Computed values

At the vdW-DF2 level, In2S2Te (space group R3m) shows a N(E) within ~0.2 eV of E_F of 0.315 states/eV per atom. At the vdW-DF-cx level, CaAuMnSi2 (space group I-4m2) shows a total magnetic moment per atom of 0.65 μ_B/atom. At the DFT (PBEsol) level, 2H-AuAlO2 shows a formation enthalpy of -1.94 eV/atom. At the BEEF-vdW level, AgSc2AsSe2 (space group I-4m2) shows a θ_D^el of 157.3 K. At the HISS level, GaAl3N3P (space group Amm2) shows a B_0 of 169 GPa. According to HSE06 hybrid DFT, ZrRuS (space group F-43m) has a theoretical band-gap energy of 0.70 eV. At the DFT (PBEsol) level, Cs2KInBr4 (space group P2/m) (at 6 GPa) shows an atomic volume of 31.4 Å^3/atom. According to r2SCAN+SOC, Ta2ZrC3 (space group P4/nmm) has an atomic volume of 11.7 Å^3/atom. According to PET-OMAD-S (machine-learned potential), Pb6CdS7 (space group I4/mmm) has a formation enthalpy of -0.54 eV/atom. At the r2SCAN meta-GGA level, ScInTe2 (space group P6_3/mmc) shows a N(E) within ~0.2 eV of E_F of 0.163 states/eV per atom. At the rev-vdW-DF2 level, K5H3F2 (space group C2/m) shows a formation enthalpy of -1.22 eV/atom. According to r2SCAN meta-GGA, TaFe4Pd (space group F-43m) has a N(E) within ~0.2 eV of E_F of 0.515 states/eV per atom, a DOS spin polarization near E_F of -20.96 % and a maximum local spin moment of 2.589 Bohr magnetons. At the r2SCAN meta-GGA level, Zn3In2Te2 (space group R-3m) shows a N(E) within ~0.2 eV of E_F of 0.442 states/eV per atom. At the DFT (PBEsol) level, titanite-type CaGe2O5 (space group C2/c) (remark: without LO-TO splitting) shows a highest phonon wavenumber at q = 0 (without LO–TO splitting) of 841 cm^-1. At the r2SCAN-L level, LaCo2BGe (space group I4mm) shows a N(E) within ~0.2 eV of E_F of 0.585 states/eV per atom. According to DFT-LDA, CdO (space group Fm-3m) (-2.4% uniaxial strain along [001], other dimensions held) (remark: without LO-TO splitting) has a highest phonon wavenumber at q = 0 (without LO–TO splitting) of 358 cm^-1. In the lab, unstrained CdO (rocksalt, Fm-3m) shows a highest zone-centre phonon of 262 cm⁻¹ (infrared measurements). According to HSE06+D3(BJ), Sc4O4IBr3 (space group Cm) has an electron effective mass m* of 1.88 m₀. At the PBEsol+DMFT level, TiAuB (space group P-3m1) shows a max. long-lived d moment (PM state) of 0.086 Bohr magnetons, a highest instantaneous on-site magnetic moment of the d electrons of 1.580 Bohr magnetons and a mass enhancement m*/m of 1.110. At the r2SCAN+rVV10 level, NiAuAgIn (space group I-4m2) shows an atomic volume of 16.1 Å^3/atom. At the DFT (PBEsol) level, In3AlPAs3 (space group Pmm2) (at a pressure of 2 GPa) (remark: without LO-TO splitting) shows a highest phonon wavenumber at q = 0 (without LO–TO splitting) of 398 cm^-1. At the r2SCAN meta-GGA level, Zn2Si2P3Sb (space group C2) shows a density of 4.010 g/cm³, an average nearest-neighbour interatomic distance of 2.324 Å, an a-axis lattice constant of 12.07 Å, a b lattice parameter of 5.527 Å, a c-axis lattice parameter of 5.573 Å and an angle β between the conventional lattice vectors a and c of 116.5 deg. According to DFT (PBEsol), PdSe2 (space group Pa-3) (at 8 GPa) has an atomic volume of 18.1 Å^3/atom. As measured, PdSe2 (Pbca) at ambient pressure has a volume of 21.20 Å³/atom (diffraction). According to HSE06 hybrid DFT, Ga4AlBN6 (space group R3) (at a pressure of 6 GPa) has an atomic volume of 9.9 Å^3/atom. According to DFT (PBEsol), SrIrO6I (space group P312) has an atomic volume of 14.3 Å^3/atom. At the r2SCAN meta-GGA level, LaAgMo2O8 (space group I-4) (at a pressure of 15 GPa) (remark: without LO-TO splitting) shows a highest phonon wavenumber at q = 0 (without LO–TO splitting) of 909 cm^-1. According to PET-MAD-S 1.6 (machine-learned potential), HgZn7S8 (space group P3m1) has an atomic volume of 20.3 Å^3/atom. At the DFT (PBEsol) level, MgAgCu (space group P4/nmm) (remark: doubtful: it relaxed to a cell whose proportions differ from the given one's by over 8%) shows a theoretical band-gap energy of 0.00 eV. At the DFT (PBEsol) level, B5P2As2Sb (space group R3m) shows a transverse wave speed c_T in a polycrystalline solid of 5.139 km/s and a θ_D^el of 705.2 K. At the DFT (PBEsol) level, RbAu3Si (space group R3m) ((11-20)-plane biaxial strain: +0.5%) shows an E(ε) − E(0) of 0.309 meV per atom and an average in-plane stress (tensile positive) of 0.435 GPa. According to HISS, Zr3Ti6CN2 (space group C2/m) has a N(E) within ~0.4 eV of E_F of 0.449 states/eV per atom and a maximum zone-centre phonon frequency ω_max of the modelled cell of 660.5 cm^-1. According to WC, K2SCl6 (space group Fm-3m) has a directionally averaged hole effective mass (harmonic mean) of 1.913 m₀. At the HSE06 hybrid DFT level, TiNiSi2 (space group P4/nmm) (remark: without LO-TO splitting) shows a highest phonon wavenumber at q = 0 (without LO–TO splitting) of 385 cm^-1.